* YTe in P63/mmc: r2SCAN meta-GGA V/N 30 A^3/atom; vs experiment: YTe (Fm-3m): volume 28.30 Å³/atom (diffraction)
* monoclinic Rb$_{2}$CdSiTe$_{4}$ in C2, No. 5: r²SCAN+rVV10 calculated energy band gap 1.8 eV
* trigonal In$_{2}$GeF$_{6}$ in P$\bar{3}$m1, No. 164: r2SCAN meta-GGA formation enthalpy -2.3 eV per atom
* orthorhombic LuNiCd$_{5}$ in Cmcm, No. 63: r2SCAN meta-GGA density ρ 9.11 g/cc, formation energy ΔE$_{cp}$ relative to the most competing phases 18 meV/atom, E$_{coh}$ per atom 2.21 eV per atom, electronic DOS g(E$_{F}$) 0.39 per eV per atom